Calculated properties

At the GGA-PBEsol level, Rb₃NbSe₄ in No. 217 shows a formation energy of -1.1 eV/atom.
At the HSE level, SrNiAuZn₂ in No. 63 (remark: doubtful) shows an energy of mixing from SrAu2Zn2 and SrNi2Zn2 in the I4/mmm structure of -13.97 meV/atom.
At the GGA-PBEsol level, Cs2Na2HgSb2 in R-3m shows an elastic constant C44 of -4.24 GPa.
According to r²SCAN, LiBaSrCuO₄ in No. 47 has a volume of 14 Å³/atom.
At the HSE level, LiI in P63mc shows a calculated band gap of 5.4 eV. Measurements on LiI (P63mc) find an optical gap of 6.12 eV (film, exciton spectrum).
At the optB88-vdW level, Sr2Mg3AsP7 in Cm shows a calculated band gap of 0.9 eV.
At the r²SCAN level, PbSi3 in P-4m2 (remark: doubtful; metallic, and in good metals electrons carry most of the heat; the lattice part leaves out scattering by electrons, so may be too high) shows a lattice thermal conductivity along the c axis at 300 K of 30.29 W/(m K).
At the r²SCAN level, MgCo₂In in No. 225 shows a density of states within about 0.2 eV of the Fermi level of 0.540 states/eV per atom and a mean Fermi velocity of 4.335 10⁵ m/s.
At the DD-RSH-CAM level, AgLiSn₂Br₆ in No. 146 shows a calculated smallest direct gap of 4.454 eV.
According to HSEsol, Rb2HOBr in P21/m has a volume of 26 Å³/atom.
At the LDA level, Sr₂HgI₄ in No. 166 shows a hole mass (harmonic mean over directions) of 0.743 m_e.
At the r²SCAN level, CdHgZnS₃ in No. 44 shows a density of 5.590 g/cm³, a mean distance to the nearest neighbour of 2.450 Å, a lattice constant a of 4.021 Å, a lattice constant b of 4.027 Å, a lattice constant c of 17.41 Å and a mean distance from the S site to its 4 nearest neighbours of 2.484 Å.
At the PET-OMAD-S (machine-learned potential) level, RbSr₃ZnPAs₂ in No. 25 shows a formation energy of -0.6 eV/atom.
At the r²SCAN level, MgCd₂ZnTe₄ in No. 160 (remark: without LO-TO splitting) shows a highest zone-center phonon frequency of 268 cm-1.
According to GGA-PBEsol, TaIrRuAl in R3m has a density of states within about 0.4 eV of the Fermi level of 0.897 states/eV per atom and a highest zone-centre vibration of the computed cell of 303.5 cm⁻¹.
At the rMS-RPBEl level, Ag2Au2SnSb in P4mm (remark: doubtful: it includes the strain energy of another functional's geometry) shows an energy of mixing from Ag4SnSb and Au4SnSb in the P4mm structure of -58.55 meV/atom.